With HSE, we obtain for V4N3 (I4/mmm) an electronic density of states near the Fermi level (within about 0.2 eV) of 0.269 states/eV per atom. With PET-OMat-S (machine-learned potential), we obtain for Zr3Al3Si2C4 (P-3m1) a lowest optical phonon frequency at Γ (imaginary shown as negative) of 27.51 cm⁻¹. Calculations on magnesium oxide (MgO) (P4_2/mnm) (-0.5% uniaxial strain along [110]) with HSE yield a calculated minimum direct band gap of 5.039 eV. When unstrained MgO (Fm-3m) is measured, the band gap is 7.8 eV. Calculations on Ag2AlGaO4 (P-6m2) (2 + 2 superlattice) with GGA-PBEsol yield a formation enthalpy of -1.7 eV per atom. Calculations on Ir3ZnGa2 (P4/mmm) with HSE yield an electronic density of states near the Fermi level (within about 0.2 eV) of 0.143 states/eV per atom. With revTPSS, we obtain for SnSiGe2 (P3m1) (remark: doubtful: it includes the strain energy of another functional's geometry) a formation enthalpy of 0.1 eV per atom. With GGA-PBEsol, we obtain for Sn7Si (I-42m) a crystallographic density Dx of 6.983 g/cm3, an average nearest-neighbor distance of 2.857 Å, a cell length a of 8.068 Å, a c lattice constant of 6.277 Å and a ⟨d⟩ from the Si site to its 6 NNs of 2.880 Å. Calculations on RbMoSeO6 (P312) (+2% uniaxial strain along [11-20]) with GGA-PBEsol yield an electronic density of states near the Fermi level (within about 0.2 eV) of 0.194 states/eV per atom, an E(ε) − E(0) of 1.888 meV atom⁻¹ and a σ (uniaxial, tension positive) of 2.178 GPa.